{"formula": "Ba2ZnMoO6", "sg": "Fm-3m", "xc": "PBEsol", "remark": "without LO-TO splitting", "highest zone-center phonon [cm⁻¹]": 777, "expt.": "highest zone-centre phonon 785 cm⁻¹ (powder, Raman)"}
{"formula": "NiCu2In", "sg": "F-43m", "xc": "MACE-MPA-0 (machine-learned potential)", "remark": "without LO-TO splitting", "highest zone-center phonon [cm⁻¹]": 195}
{"formula": "NbWSi4", "sg": "P4/mmm", "xc": "r2SCAN", "remark": "without LO-TO splitting", "highest zone-center phonon [cm⁻¹]": 410}
{"formula": "A15 Mo3Ga", "xc": "PBEsol", "remark": "without LO-TO splitting", "highest zone-center phonon [cm⁻¹]": 294}
{"formula": "B2NP", "sg": "P3m1", "xc": "PBEsol", "remark": "without LO-TO splitting", "highest zone-center phonon [cm⁻¹]": 977}
{"formula": "TiRuNiSi2", "sg": "I-4m2", "xc": "PBEsol", "remark": "without LO-TO splitting", "highest zone-center phonon [cm⁻¹]": 564}
{"formula": "Zn3STe2", "sg": "I-4m2", "xc": "PBE", "remark": "without LO-TO splitting", "highest zone-center phonon [cm⁻¹]": 244}
{"formula": "CsCl-type AuZn", "case": "under 20 GPa pressure", "xc": "CHGNet 0.3.0 (machine-learned potential)", "remark": "without LO-TO splitting", "highest zone-center phonon [cm⁻¹]": 138}
{"formula": "Mg3NF3", "sg": "Pm-3m", "case": "+1.2% biaxial strain parallel to (111)", "xc": "PBEsol", "remark": "without LO-TO splitting", "highest zone-center phonon [cm⁻¹]": 570}
{"formula": "B2 ScIr", "sg": "Pm-3m", "xc": "PBEsol", "remark": "without LO-TO splitting", "highest zone-center phonon [cm⁻¹]": 214}
{"formula": "Cs3Sb (tricesium antimonide)", "sg": "P6_3/mmc", "xc": "PBEsol", "remark": "without LO-TO splitting", "highest zone-center phonon [cm⁻¹]": 80}
{"formula": "magnesium aluminium oxide spinel", "case": "-3% uniaxial strain parallel to [001]", "xc": "PBEsol", "remark": "without LO-TO splitting", "highest zone-center phonon [cm⁻¹]": 752, "expt.": "unstrained MgAl2O4 (cubic spinel, Fd-3m): highest zone-centre phonon 768 cm⁻¹ (single crystal, confocal Raman)"}
{"formula": "TiMo3", "sg": "P4/mmm", "xc": "PET-OMat-S (machine-learned potential)", "remark": "without LO-TO splitting", "highest zone-center phonon [cm⁻¹]": 288}
{"formula": "HfRuN", "sg": "P3m1", "xc": "MACE-MPA-0 (machine-learned potential)", "remark": "without LO-TO splitting", "highest zone-center phonon [cm⁻¹]": 283}
{"formula": "LiAuGe", "sg": "P6_3/mmc", "xc": "MACE-MPA-0 (machine-learned potential)", "remark": "without LO-TO splitting", "highest zone-center phonon [cm⁻¹]": 311}
{"formula": "B2 ScAg", "xc": "PBE", "remark": "without LO-TO splitting", "highest zone-center phonon [cm⁻¹]": 158}